formula	symmetry	system	method	remark	result	lab value
PbSnSSe	P-6m2	at 0.5 GPa	rev-vdW-DF2	-	mean atomic volume 34.5 Å³/atom	-
rhombohedral In3GaN4	R3m	-	PBEsol	-	density 6.750 g/cc; mean nearest-neighbour (NN) spacing 2.073 Å; lattice constant a 3.439 Å; unit-cell edge length c 33.87 Å; average N-site bond length (4 nearest neighbors) 2.111 Å	-
MnLa2Se2Te2	-	sheet	PBE	-	magnetization M 0.71 μB per atom	-
t-Se	-	+1% (0001) biaxial strain, out-of-plane dimension fixed	vdW-DF-cx	-	computed minimum vertical band gap 0.463 eV	unstrained Se (P3221): smallest direct gap = 1.95 eV (at an unstated temperature)
GeCO4	C2	-	SevenNet-0 (machine-learned potential)	-	G_Hill 33.51 GPa; E_VRH 84.68 GPa; ν (Hill average) 0.263; speed of sound (longitudinal, polycrystalline) 5.497 km/s; polycrystalline transverse sound velocity 3.116 km/s; Debye temperature (elastic) 451.6 K	-
cubic KCaZrBiO6	F-43m	-	RPBE	doubtful: it includes the strain energy of another functional's geometry	E_form -1.96 eV/atom	-
tetragonal Co4FePt3	I4/mmm	-	EAM (force field)	-	bulk modulus 206 GPa	-
orthorhombic TiSnO4	Pnc2	-	rigid-ion Morse (force field)	-	mean atomic volume 11.1 Å³/atom	-
SrBaZr2O6	Pmm2	-	PW91	-	average electron effective mass 0.57 m_e	-
Ta2O5	Pbam	-	PBEsol	-	mean atomic volume 17.4 Å³/atom	Ta2O5 (Pmmm): volume = 12.73 Å³/atom (diffraction)
CuPt-type Ga2AsSb	-	-	revPBE+D3(BJ)	-	E_form -0.14 eV/atom	-
hexagonal B2NP	P-6m2	-	r2SCAN+rVV10	without LO-TO splitting	highest optical phonon frequency at Γ 1366 cm-1	-
rhombohedral GaAl3P3As	R3m	-	LDA	-	average electron effective mass 0.34 m_e	-
orthorhombic Co2RuO4	Imma	-2% uniaxial deformation along [010]	PBE	-	lattice constant a 5.588 Å; cell length b 5.838 Å; unit-cell edge length c 8.688 Å; density 6.631 g/cc; mean nearest-neighbour (NN) spacing 1.954 Å; smallest first-neighbour distance of cobalt 1.937 Å	-
monoclinic Zr2Nb3C2N3	Cm	+4.5% strain along [100], no Poisson relaxation	r2SCAN	-	N(EF) 0.339 states/eV per atom	-
tetragonal In4GaSbAs4	I4mm	-	SevenNet-l3i5 (machine-learned potential)	-	E_form -0.03 eV/atom	-
Pd3Hg	I4/mmm	-	PBEsol	-	density 13.72 g/cc; mean nearest-neighbour (NN) spacing 2.811 Å; lattice constant a 3.975 Å; unit-cell edge length c 7.963 Å; average Pd-site bond length (12 nearest neighbors) 2.813 Å	-
monoclinic Ge4Si	C2/m	-	GFN1-xTB (tight binding)	-	mean atomic volume 23.9 Å³/atom	-
orthorhombic Ti2Ta2NbVC6	Amm2	-1.5% uniaxial deformation along [001]	PBEsol	-	mean atomic volume 10.2 Å³/atom	-
olivine MnPO4	-	-	PBE+U	-	largest local magnetic moment (spin contribution) 3.900 μB	-
tetragonal MoCo2Al	P4/mmm	-	PBE	doubtful	magnetization M 0.48 μB per atom	-
monoclinic Sc5InN6	C2/m	-	r2SCAN+rVV10	-	computed band gap 0.79 eV	-
La2Tm2NiO7	C2/m	-	PBE+U	-	mean atomic volume 14.0 Å³/atom	-
Ba2AlTaO6	P4/mmm	on the lattice of Sr2AlTaO6	PBE	doubtful	computed band gap 0.87 eV	-
tetragonal Ba3Hf3Al2N2	P-4m2	-	r2SCAN+rVV10	doubtful: it includes the strain energy of another functional's geometry	E_form -0.31 eV/atom	-
CoSb3 skutterudite	-	-	PBE	-	density 7.436 g/cc; mean nearest-neighbour (NN) spacing 2.542 Å; lattice constant a 9.117 Å; average Co-site bond length (6 nearest neighbors) 2.542 Å	density = 7.64 g/cm³ (skutterudite), a = 9.034 Å (skutterudite, powder X-ray diffraction reference card)
monoclinic Ga2Al2P3As	Pm	biaxially strained by +3.6% in the (100) plane	PBE+D3(BJ)	-	average electron effective mass 0.10 m_e	-
Sb3As	R-3m	+1.5% biaxial strain in the (0001) plane	PBE	-	out-of-plane strain normal to (0001) -1.695 %	-
SnPtS2Se2	-	sheet	GLLB-SC	-	average electron effective mass 0.52 m_e	-
orthorhombic Ag6GaSn	Pmm2	biaxially strained by +1.5% in the (001) plane	PBEsol	-	lattice constant a 4.753 Å; cell length b 5.938 Å; unit-cell edge length c 4.964 Å; density 9.903 g/cc; mean nearest-neighbour (NN) spacing 2.852 Å; smallest first-neighbour distance of tin 2.895 Å	-
CoCu3Al5	P2/m	at 2 GPa	SevenNet-0 (machine-learned potential)	-	mean atomic volume 15.2 Å³/atom	-
orthorhombic Ti2CoNi3Si6	Amm2	-	PBE	without LO-TO splitting	highest optical phonon frequency at Γ 376 cm-1	-